Calculated properties

| Crystal | Symmetry | observed | Method | Volume [Å³/atom] |
|---|---|---|---|---|
| monoclinic ordered CuHg<sub>2</sub>AlTe<sub>1.5</sub>Se<sub>2.5</sub> | Pm | - | r2SCAN meta-GGA | 27 |
| corundum-type V<sub>2</sub>O<sub>3</sub> | R-3c | volume = 9.86 Å³/atom (diffraction) | PET-OMat-S (machine-learned potential) | 11 |
| BaNi2Ge | R-3m | - | MACE-MPA-0 (machine-learned potential) | 21 |
| orthorhombic ordered Sr<sub>0.5</sub>Ca<sub>0.5</sub>Co<sub>2</sub>Ga<sub>2</sub> | F222 | - | GGA-PBEsol | 17 |
| tetragonal VCs<sub>2</sub>Cl<sub>4</sub>Br<sub>2</sub> | I4/mmm | - | GGA-PBEsol | 30 |
| Ag2SiTe3 | Cmc21 | - | r2SCAN meta-GGA | 30 |
| La4MgIn3 | R-3m | - | r2SCAN meta-GGA | 31 |
| CdPbO3 | R-3 | - | HSE06 hybrid DFT | 14 |